MgZnGa<sub>2</sub>O<sub>5</sub> (C2/m), treated as non-magnetic | r²SCAN+U | formation energy: -2.21 eV per atom
Mg6Bi3Sb (R-3) | r2SCAN meta-GGA | formation energy: -0.33 eV per atom
Ba<sub>2</sub>MoN<sub>2</sub> (C2/m) | r2SCAN meta-GGA | formation energy: -0.69 eV per atom
Fr<sub>2</sub>AgAlF<sub>6</sub> (R-3m) | HSEsol | net magnetic moment: 0.00 μB per atom
MgCN<sub>2</sub> (Cmcm) | DD-RSH-CAM | calculated excess of the least direct gap over the band gap by DD-RSH-CAM: 0.10 eV
AgSbO<sub>2</sub>(OH)<sub>2</sub> (P2<sub>1</sub>/c) | HSE06 hybrid DFT | calculated least direct gap: 2.43 eV | calculated band gap with spin-orbit coupling: 2.31 eV
Rb<sub>4</sub>NaGeO<sub>3</sub>(NH)(NH<sub>2</sub>) (P-1) | r2SCAN meta-GGA | density: 3.60 g/cm³ | energy above competing phases: 20 meV/atom | cohesive energy: 3.41 eV/atom
BiGa2O5 (Pnnm) | r²SCAN+rVV10 | density: 7.77 g/cm³ | energy above competing phases: 53 meV/atom | cohesive energy: 4.59 eV/atom
NiCoTe3 (R-3m) | r²SCAN+rVV10 | density: 7.35 g/cm³ | energy above competing phases: 89 meV/atom | cohesive energy: 3.61 eV/atom | states at Fermi level: 0.68 per eV per atom
InN (P6<sub>3</sub>/mmc) | r2SCAN meta-GGA | density: 7.23 g/cm³ | cohesive energy: 3.58 eV/atom [measured: InN (P63mc): density 6.81 g/cm³ (298 K), cohesive energy 3.86 eV per atom (heats of formation)]
MoFeGe (F-43m) | HSE06 hybrid DFT | calculated band gap: 0.54 eV
ZnFeInO<sub>4</sub> (P4/mmm) | r²SCAN+U | density: 5.04 g/cm³ | energy above competing phases: 232 meV/atom
BaCaPd2O5 (P-1) | r2SCAN meta-GGA | volume: 14.7 Å³ per atom
Dy<sub>2</sub>Mo<sub>3</sub>Si<sub>4</sub> (P2<sub>1</sub>/c) | r2SCAN meta-GGA | formation energy: -0.70 eV per atom
Hg<sub>2</sub>ZnSe<sub>2</sub>Br<sub>2</sub> (C2) | r2SCAN meta-GGA | shear modulus: 7 GPa | Young's modulus: 18 GPa
Ca<sub>2</sub>(C<sub>2</sub>O<sub>4</sub>)(O<sub>2</sub>) (C2/m) | DD-r²SCANH | excess of the least direct gap over the band gap by DD-r2SCANH: 0.52 eV
Ni<sub>3</sub>GeO<sub>5</sub> (R-3m) | r²SCAN+U (remark: the magnetic order is undecided) | largest atomic moment: 1.71 μB | magnetisation: 0.07 T | lead of parallel spins over the best other order: -50 meV per magnetic atom
ScSn<sub>2</sub>SbS<sub>6</sub> (P1) | HSE06+D3 | calculated band gap with spin-orbit coupling: 1.43 eV | energy above competing phases: 4 meV/atom
FeSbO4 (I41md) | r²SCAN+U | formation energy: -1.69 eV per atom
Zn2SnSb2Te (R3m) | r²SCAN+rVV10 | volume: 30.1 Å³ per atom
BaBiPdNbO<sub>6</sub> (R3) | HSE06 hybrid DFT | net magnetic moment: 0.00 μB per atom
γ-MoC | HSE06 hybrid DFT | bulk modulus in HSE06: 392 GPa | shear modulus in HSE06: 276 GPa | Young's modulus in HSE06: 670 GPa
AcAuSn (F-43m) | r2SCAN meta-GGA | density: 9.78 g/cm³ | energy above competing phases: 59 meV/atom | cohesive energy: 4.28 eV/atom | states at Fermi level: 0.02 per eV per atom
Ta<sub>5</sub>W<sub>2</sub>Fe<sub>6</sub> (R-3m) | r2SCAN meta-GGA | net magnetic moment: 0.00 μB per atom
Sr<sub>3</sub>BiO<sub>5</sub> (C2/c) | r2SCAN meta-GGA | net magnetic moment: 0.00 μB per atom
AuAlSi<sub>2</sub> (P4/nmm) | r2SCAN meta-GGA | density: 6.68 g/cm³ | energy above competing phases: 285 meV/atom | cohesive energy: 4.01 eV/atom | states at Fermi level: 0.27 per eV per atom
Ba<sub>3</sub>MoS<sub>6</sub> (P1) | r2SCAN meta-GGA | volume: 28.3 Å³ per atom
TiGeNbTe<sub>4</sub> (P1) | r²SCAN+rVV10 | formation energy: -0.59 eV per atom
Y4MnFe3O12 (P21/c) | r2SCAN meta-GGA | shear modulus: 85 GPa | Young's modulus: 223 GPa
TiMn2 (Cmcm) | r2SCAN meta-GGA | formation energy: -0.10 eV per atom [measured: TiMn2 (P63/mmc): formation enthalpy -87 kJ/mol (give or take 0.023, at 298 K, by drop calorimetry)]
Na<sub>2</sub>CoSn<sub>5</sub> (C2) | DFT (PBEsol) | volume: 25.0 Å³ per atom
MnRuO<sub>3</sub>(SO<sub>4</sub>) (P-1) | HSE06+D3 | calculated least direct gap: 1.14 eV | density: 4.29 g/cm³